Lu2CN2O2 (P-3m1, #164) by DFT-r2SCAN (remark: without LO-TO splitting) => top optical phonon 2143 cm-1
CaF2 (P-62m) by DFT-PBEsol => volume 12.0 Å³/atom; vs lab value: CaF2 (Fm-3m): volume 13.59 Å³/atom (diffraction)